DFT results

Ti6AgAu (space group Pm-3) | HISS | volume per atom 16.4 Å³/atom
GeSiO4 (space group I4_1md, no. 109), uniaxial strain ∥ [110]: +2% | PBEsol | volume per atom 8.7 Å³/atom
Zn4AuHf (space group P6/mmm, no. 191) | r2SCAN+SOC | volume per atom 15.7 Å³/atom
Zr2Mg3 (space group R-3m, no. 166), +2% (0001) biaxial strain | EAM (force field) | volume per atom 23.2 Å³/atom
AlBNP (space group Pmm2, no. 25), uniaxial strain ∥ [001]: +1.2% | PBEsol | volume per atom 11.1 Å³/atom
Au3Sn (space group Pmmn) | PBEsol | volume per atom 18.5 Å³/atom
Nb2CSi (space group P6_3/mmc, no. 194) | r²SCAN | volume per atom 13.9 Å³/atom
Li5PS (space group P4/mmm, no. 123) | r2SCAN+D3(BJ)-ATM | volume per atom 13.8 Å³/atom
CdCu2GeSeTe3 (space group Cm, no. 8), -1.5% (001) biaxial strain | HSE06 | volume per atom 27.1 Å³/atom
Al2CS (space group P-4m2, no. 115) | r²SCAN | volume per atom 15.2 Å³/atom
SrYRu2Si2 (space group P4mm) | PBEsol | volume per atom 20.7 Å³/atom
Y3AsTe2 (space group P-3m1, no. 164) | TM | volume per atom 27.0 Å³/atom
TlSiS3 (space group P-31m, no. 162), +0.5% (0001) biaxial strain | HSE06+D3(BJ) | volume per atom 21.6 Å³/atom
α-B, -1.2% (0001) biaxial strain | LDA | volume per atom 6.9 Å³/atom [lab value: unstrained B (R-3m): volume 7.32 Å³/atom (diffraction)]
MgCdZnTe3 (space group Cm) | PBEsol | volume per atom 31.7 Å³/atom
AlZn3Y2 (space group Cm, no. 8) | r2SCAN+SOC | volume per atom 20.0 Å³/atom
NiPtIr2 (space group I-4m2, no. 119), +1.5% (001) biaxial strain | PET-OMat-S (machine-learned potential) | volume per atom 14.1 Å³/atom
Pd2CuV (space group P4/mmm, no. 123) | r²SCAN | volume per atom 13.6 Å³/atom
Cu3Ag2Ta (space group P4mm, no. 99), at 4 GPa | EAM (force field) (remark: doubtful: it relaxed to a cell whose proportions differ from the given one's by over 8%) | volume per atom 14.3 Å³/atom
PdInO2 (space group R-3m) | SevenNet-0 (machine-learned potential) | volume per atom 15.0 Å³/atom
Zn4LiAu2 (space group R-3m, no. 166) | r2SCAN+SOC | volume per atom 15.9 Å³/atom
AlCo3ZrY (space group R3m, no. 160) | PET-OMat-S (machine-learned potential) | volume per atom 15.2 Å³/atom
MgAu2SiTe4 (space group I-4, no. 82) | TPSSh | volume per atom 30.7 Å³/atom
AuPd4Sc (space group F-43m, no. 216) | HSE06 | volume per atom 16.6 Å³/atom
Cd5HgS2Te4 (space group P3m1, no. 156) | r²SCAN | volume per atom 31.9 Å³/atom
Mg2SrH6 (space group P4/mmm, no. 123), at 4 GPa | MACE-MPA-0 (machine-learned potential) | volume per atom 11.9 Å³/atom
pyrite-type GeN2 (space group Pa-3, no. 205), at 15 GPa | r²SCAN | volume per atom 8.1 Å³/atom
Y2Ir2Cu (space group Immm) | PET-OMat-S (machine-learned potential) | volume per atom 19.7 Å³/atom
PdCs2Te2 (space group Immm, no. 71) | r²SCAN | volume per atom 39.1 Å³/atom
Mn3Co4Ge (space group I4/mmm) | PBEsol | volume per atom 11.2 Å³/atom
Fe2Co (space group C2/m) | SevenNet-l3i5 (machine-learned potential) | volume per atom 11.7 Å³/atom
HgZnSe2 (space group Cmmm, no. 65) | AM05 | volume per atom 27.2 Å³/atom